First-principles data

- YSc2InN in P4/mmm, No. 123, +1.5% [110] uniaxial strain: DFT (PBEsol) lowest ω_opt(Γ) (< 0 if imaginary) 112.4 cm-1
- MgTiCu2 in Fm-3m, No. 225: PET-OMAD-S (machine-learned potential) longitudinal sound velocity v_l (polycrystalline) 5.524 km/s, transverse acoustic velocity v_T in polycrystalline form 3.013 km/s, θ_D^el 413.7 K
- SnPt3O8 in C2/m, No. 12: mBJ calculated band-gap energy 1.15 eV
- MnFeNiGa in F-43m, No. 216, under 10 GPa pressure: DFT (r2SCAN) unit-cell parameter a 5.625 Å, density ρ 8.926 g/cm^3, mean nearest-neighbour distance 2.436 Å, shortest center-to-vertex distance in the Mn coordination polyhedron 2.436 Å, longest Mn–neighbour distance in the first coordination sphere 2.436 Å, volumetric strain -4.789 %; vs experiment: MnFeNiGa (F-43m) at ambient pressure: a = 5.799 Å (powder X-ray diffraction)
- In2Ga2PAs3 in P3m1, No. 156: DFT (r2SCAN) calculated band-gap energy 0.17 eV
- Ge3C in P3m1, No. 156: PET-MAD-S 1.6 (machine-learned potential) (remark: without LO-TO splitting) highest phonon wavenumber at q = 0 (without LO–TO splitting) 619 cm-1
- double perovskite LiBa2ReO6: vdW-DF3-opt2 calculated band-gap energy 1.90 eV
- wurtzite boron nitride, -1.5% [11-20] uniaxial strain: PET-OMat-S (machine-learned potential) average volume per atom 5.9 Å³ per atom; vs experiment: unstrained BN (F-43m): volume 5.91 Å³/atom (diffraction)
- RbKAu2SeS in Amm2: r2SCAN+SOC average volume per atom 30.3 Å³ per atom
- Ca2N2S in C2/c, No. 15: DFT (LDA) average volume per atom 16.4 Å³ per atom
- Rh2PdAuNi4Ge4 in I4mm, No. 107, under biaxial strain of +1.6% in the (001) plane: r2SCAN+SOC DOS near E_F (about ±0.4 eV) 0.333 states/eV per atom, E_strain 5.304 meV per atom, mean biaxial stress (tension positive) 3.810 GPa
- CdSbSe3 in R-3, No. 148: MACE-MPA-0+D3(BJ) (machine-learned potential) elastic stiffness c44 5.21 GPa, Poisson's ratio ν_H in the Hill approximation 0.330